Calculated properties

When Pb2TiNbO6 (Amm2) is calculated with optB86b-vdW, the average DOS within approximately ±0.2 eV of the Fermi level is 0.278 states/eV per atom.
We ran HSE06 on SRO (I4/mcm) (uniaxial strain ε = +1.5% along [100]) and found that its highest spin moment of any atom is 1.139 Bohr magnetons. When unstrained SrRuO3 (perovskite, Pnma) is measured, the ordered moment is 1.4 μB (for Ru, neutron diffraction).
We ran CHGNet 0.3.0 (machine-learned potential) on Ba2NiVO6 (P4/mmm) and found that its bulk modulus K is 119 GPa.
We ran PBE on Cd2AsCl (P3m1) and found that its lowest Γ-point phonon frequency excluding acoustic modes (imaginary reported as negative) is 30.66 1/cm.
When Ti3Co3Ge2Si (P-62m) (+1% biaxial strain in (0001), no Poisson relaxation) is calculated with LDA, the spin polarization ratio near the Fermi energy is 8.49 % and the highest spin moment of any atom is 0.254 Bohr magnetons.
When an isolated sheet of PbPS3 (+4% in-plane biaxial strain) is calculated with PBE, the average nearest-neighbor distance is 2.257 Å, the thickness excluding van der Waals radii is 3.420 Å, the shortest S–neighbor distance in the first coordination shell is 2.058 Å and the largest S–ligand distance in the first coordination shell is 2.058 Å.
We ran WC on L12 LuAl3 and found that its calculated bandgap energy is 0.00 eV. In experiments on LuAl3 (Pm-3m), the band gap is 0 eV (a metal, no gap).
When HfTaNb2Si4 (Pmmm) (under an applied pressure of 20 GPa) is calculated with PBE, the average DOS within approximately ±0.2 eV of the Fermi level is 0.433 states/eV per atom.
When GeSi7 (Amm2) (+1% biaxial strain in the (100) plane, other dimensions held) is calculated with GFN1-xTB (tight binding) (remark: doubtful: the gap is so narrow that the bands may be inverted), the harmonic average of the effective mass of holes over crystal directions is 0.278 m₀.
When hcp Cu (P63/mmc) (+2% biaxial strain in the (0001) plane) is calculated with PBEsol (remark: without LO-TO splitting), the highest optical phonon frequency at Γ is 258 1/cm.
When In4AlP2Sb3 (Imm2) (+1% isotropic strain within the (001) plane) is calculated with PBE0, the calculated E_g^dir is 1.185 eV.
We ran TPSS on Sr2TiNbO6 (P4/mmm) (remark: doubtful: it includes the strain energy of another functional's geometry) and found that its ΔH_f is -3.08 eV atom⁻¹.
When cubic perovskite BaMoO3 (Pm-3m) is calculated with PBEsol, the cell length a is 4.011 Å, the D_calc is 7.237 g/cm^3, the average nearest-neighbor distance is 2.172 Å, the shortest Mo–neighbor distance in the first coordination shell is 2.006 Å and the largest Mo–ligand distance in the first coordination shell is 2.006 Å. As measured, it has a = 4.04 Å (cubic perovskite) and a density of 7.08 g/cm³ (cubic perovskite, theoretical density).
When SnPbZrRuO6 (Imm2) is calculated with PBEsol, the ΔH_f is -1.79 eV atom⁻¹.
When Mo (Im-3m) (at 6 GPa) is calculated with CHGNet 0.3.0 (machine-learned potential), the volume is 15.6 Å³/atom. As measured, Mo (Im-3m) at ambient pressure has a volume of 15.57 Å³/atom (diffraction).
We ran PBE on Pt2Ni2SiGe3 (Pm) (remark: doubtful: it includes the strain energy of another functional's geometry) and found that its ΔH_f is -0.40 eV atom⁻¹.